Computed values

We ran DFT (LDA) on tremolite (Ca<sub>2</sub>Mg<sub>5</sub>Si<sub>8</sub>O<sub>22</sub>(OH)<sub>2</sub>) (remark: of the electrons alone, at long wavelengths) and found that its optical refractive index is 1.68 and its n<sub>max</sub> − n<sub>min</sub> is 0.0331. When Ca2Mg5Si8O22(OH)2 (C2/m) is measured, the refractive index is 1.616 (tremolite, single crystal, at 589 nm, single listed index) and the size of the birefringence is 0.026 (tremolite, at 589 nm).

When BaNd<sub>2</sub>CuO<sub>5</sub> (barium neodymium copper oxide) (P4/mbm) is calculated with DFT-PBE (remark: of the electrons alone, at long wavelengths), the optical refractive index is 2.37 and the n<sub>max</sub> − n<sub>min</sub> is 0.135.

When malayaite (CaSnSiO<sub>5</sub>) is calculated with DFT (r2SCAN) (remark: of the electrons alone, at long wavelengths), the optical refractive index is 1.79 and the n<sub>max</sub> − n<sub>min</sub> is 0.0477. When CaSnSiO5 (C2/c) is measured, the refractive index is 1.784 (malayaite, at 589 nm, single value given for biaxial mineral).

We ran HSE06+D3 on rock-salt silver chloride (Fm-3m) (remark: of the electrons alone, at long wavelengths) and found that its optical refractive index is 2.07 and its n<sub>max</sub> − n<sub>min</sub> is 0.000. In experiments on it, the refractive index is 2.07 (printed as n_e).

We ran DFT-PBE on Ag<sub>6</sub>Mo<sub>10</sub>O<sub>33</sub> (silver molybdenum oxide) (P-1) (remark: it relaxed far from the starting structure; of the electrons alone, at long wavelengths) and found that its optical refractive index is 2.22 and its n<sub>max</sub> − n<sub>min</sub> is 0.349.

We ran hybrid DFT (HSE06) on santarosaite (copper metaborate) (on the r2SCAN structure) (remark: on the structure from r²SCAN, of the electrons alone, at long wavelengths) and found that its optical refractive index is 1.77 and its n<sub>max</sub> − n<sub>min</sub> is 0.0235. Experimentally, it has a refractive index of 1.75 (at 589 nm) and a size of the birefringence of 0.0031 (at 800 nm, 293 K, static birefringence at the 1.55 eV probe energy).

When La2Ti2O7 (P21) (on the r2SCAN+D4 structure) is calculated with DFT (r2SCAN) (remark: of the electrons alone, at long wavelengths), the optical refractive index is 2.28 and the n<sub>max</sub> − n<sub>min</sub> is 0.109.

We ran r2SCAN with independent particles and G0W0's gap, at long wavelengths on potassium fluoride (Fm-3m) (on the r2SCAN structure) and found that its optical refractive index is 1.35 and its n<sub>max</sub> − n<sub>min</sub> is 0.000. Measurements on it find a refractive index of 1.35 (cubic, at 589 nm).

We ran HSEsol on Ba<sub>2</sub>ZnSi<sub>2</sub>O<sub>7</sub> (C2/c) (remark: of the electrons alone, at long wavelengths) and found that its optical refractive index is 1.71 and its n<sub>max</sub> − n<sub>min</sub> is 0.0237.

When sodium ditungstate (Cmce) is calculated with revPBE (remark: of the electrons alone, at long wavelengths), the optical refractive index is 1.75 and the n<sub>max</sub> − n<sub>min</sub> is 0.228.

When strontium gallate (P2<sub>1</sub>/c) is calculated with PBE+D3 (remark: of the electrons alone, at long wavelengths), the optical refractive index is 1.85 and the n<sub>max</sub> − n<sub>min</sub> is 0.0454.

We ran DFT-PBEsol on dolomite (calcium magnesium carbonate) (remark: of the electrons alone, at long wavelengths) and found that its optical refractive index is 1.68 and its n<sub>max</sub> − n<sub>min</sub> is 0.189. In experiments on CaMg(CO3)2 (R-3), the refractive index is 1.62 (dolomite, single average value for birefringent mineral powder) and the size of the birefringence is 0.179 (dolomite, single crystal, at 589 nm, maximum birefringence).

When Sr<sub>5</sub>Nb<sub>4</sub>O<sub>15</sub> (strontium niobium oxide) (P-3c1) is calculated with DFT (LDA) (remark: of the electrons alone, at long wavelengths), the optical refractive index is 2.23 and the n<sub>max</sub> − n<sub>min</sub> is 0.148.

We ran PBE+U on BiMg<sub>2</sub>VO<sub>6</sub> (bismuth magnesium vanadium oxide) (Pnma) (remark: of the electrons alone, at long wavelengths) and found that its optical refractive index is 1.99 and its n<sub>max</sub> − n<sub>min</sub> is 0.165.

We ran DFT-PBEsol on B3 aluminum arsenide (remark: of the electrons alone, at long wavelengths) and found that its optical refractive index is 3.09 and its n<sub>max</sub> − n<sub>min</sub> is 0.000. Experimentally, AlAs (F-43m) has a refractive index of 3.2 (sphalerite, at 540 nm).

When zinc tungstate (P2/c) is calculated with r2SCAN+D3 (remark: of the electrons alone, at long wavelengths), the optical refractive index is 2.22 and the n<sub>max</sub> − n<sub>min</sub> is 0.157. In experiments on it, the refractive index is 2.2.

When siderite (iron carbonate) (R-3c) is calculated with HSE06+D3 (remark: D3 may have made this false; of the electrons alone, at long wavelengths), the optical refractive index is 1.79 and the n<sub>max</sub> − n<sub>min</sub> is 0.222. In the lab, it shows a refractive index of 1.79 (siderite, at 589 nm, mean of principal indices) and a size of the birefringence of 0.242 (siderite, at 589 nm).

We ran r2SCANh on strontium yttrium tantalate (P2<sub>1</sub>/c) (remark: of the electrons alone, at long wavelengths) and found that its optical refractive index is 1.97 and its n<sub>max</sub> − n<sub>min</sub> is 0.00928.

We ran PBE+D3 on rutile (titanium dioxide) (remark: of the electrons alone, at long wavelengths) and found that its optical refractive index is 2.80 and its n<sub>max</sub> − n<sub>min</sub> is 0.253. As measured, it has a refractive index of 2.616 (rutile, at 589 nm, lower of two principal indices) and a size of the birefringence of 0.287 (rutile, mean value).

We ran r2SCAN+D3 on lead(II) oxide (P4/nmm) (remark: of the electrons alone, at long wavelengths) and found that its optical refractive index is 2.44 and its n<sub>max</sub> − n<sub>min</sub> is 0.104. Experiment gives PbO (P4/nmm) a refractive index of 2.61 (litharge, average index, visible) and a size of the birefringence of 0.13 (litharge, at 671 nm, ordinary minus extraordinary index, Li light).

We ran hybrid DFT (HSE06) on CdCl2-type nickel iodide (R-3m) (on the r2SCAN+U+rVV10 structure) (remark: on the structure from r²SCAN+U+rVV10, of the electrons alone, at long wavelengths) and found that its optical refractive index is 2.35 and its n<sub>max</sub> − n<sub>min</sub> is 0.323.

We ran DFT (r2SCAN) on potassium trimolybdate (C2/c) (on the r2SCAN+rVV10 structure) (remark: of the electrons alone, at long wavelengths) and found that its optical refractive index is 1.80 and its n<sub>max</sub> − n<sub>min</sub> is 0.0875.

When monoclinic magnesium tungstate is calculated with PBE+U (remark: of the electrons alone, at long wavelengths), the optical refractive index is 2.06 and the n<sub>max</sub> − n<sub>min</sub> is 0.218. Measurements on it find a refractive index of 1.988 (at 633 nm, least principal value, prism coupler).

We ran RPBE on Ca2AlTaO6 (P21/c) (remark: of the electrons alone, at long wavelengths) and found that its optical refractive index is 2.07 and its n<sub>max</sub> − n<sub>min</sub> is 0.0155.